First-principles data

compound; space group; system; measured; theory; calculated energy gap [eV]
KYS2 (potassium yttrium sulfide); R-3m, #166; -; KYS2 (R-3m): band gap = 4.01 eV (doped, band edge in photoluminescence excitation); HSE06@PBE; 3.35
HfTiMo2C4 (hafnium titanium molybdenum carbide); C2/m, #12; (010) facet, slab thickness = 4.7 Å; -; PBE; 0.00
NiSBr; Pmmn, #59; -; -; optB88-vdW; 0.00
orthorhombic germanium selenide; -; two-dimensional structure, 3-layer-thick film; GeSe (Pnma): band gap = 1.26 eV (nanostructure, 4 layers, diffuse reflectance); GLLB-SC; 1.66
wurtzite aluminum nitride; P63mc, #186; (10-10) facet, slab thickness = 5.4 Å; bulk AlN (adamantine, P63mc): band gap = 6.2 eV (300 K); PBE0@PBE; 4.45
Hg2PBr; R3m; (11-20) surface, 4.3 Å film; -; PBEsol; 1.93
cubic indium phosphide; F-43m, #216; (110) facet, slab thickness = 6.3 Å; bulk InP (zincblende, F-43m): band gap = 1.34 eV (300 K, direct); HSEsol; 1.29
alpha-germanium telluride; R3m, #160; (11-20) facet, slab thickness = 6.2 Å; bulk GeTe (R3m): optical gap = 0.8 eV (crystalline, approximate absorption edge, probably Burstein-shifted above the true gap); PW91; 0.46
zinc-blende gallium arsenide; F-43m, #216; -; band gap = 1.4 eV (300 K); PW91; 0.44
Sr2PbO4-type cadmium stannate; -; (010) facet, slab thickness = 14.9 Å; -; PBE+D3(BJ); 0.58
Sn (tin); P63/mmc, #194; (0001) facet, 23.0 Å layer with hydrogen surface passivation; bulk Sn (α): band gap = 0.0 eV (300 K, direct); PBE+D3(BJ); 0.00
C49 TiSi2; Cmcm; (100) surface, 8.9 Å film; bulk TiSi2 (C49, Cmcm): band gap = 0 eV (metallic, no gap); LDA; 0.00
InSe (indium monoselenide); Pnnm, #58; (010) facet, slab thickness = 16.7 Å; bulk InSe (phase not stated): band gap = 1.2 eV; HSEsol; 0.00
VMo3 intermetallic; Cmmm, #65; -; -; PBE; 0.00
Ag2SbPS6; Cm, #8; -; -; r²SCAN; 1.08
FeSi-type osmium monosilicide; P213, #198; (001) facet, slab thickness = 7.2 Å; bulk OsSi (cubic FeSi type, P213): band gap = 0.34 eV (300 K); PBEsol; 0.00
HfZrO4 (HZO); Pmmn, #59; (010) facet, slab thickness = 7.1 Å; -; PBE0@PBE; 6.15
SnGeSi2O8; Pmmm; -; -; PBEsol; 2.11
HgCd2S2Se; P3m1, #156; (11-20) facet, slab thickness = 8.5 Å; -; HSE06@PBE; 1.97
Sn2GeS2Se4; Cm, #8; two-dimensional structure, 1L; -; HSE06@PBE; 0.99
Sn2Ca9GeO3; P-3m1, #164; -; -; LDA; 0.00
HfSiSe (hafnium silicon selenide); P4/nmm, #129; (100) facet, slab thickness = 8.9 Å; -; HSE06; 0.00
Hf2Zr2N3 (hafnium zirconium nitride); R3m, #160; (11-20) facet, slab thickness = 8.1 Å; -; r²SCAN; 0.00
B20 nickel monosilicide; -; -; NiSi (Pnma): band gap = 0 eV (metallic, no gap); vdW-DF-cx; 0.00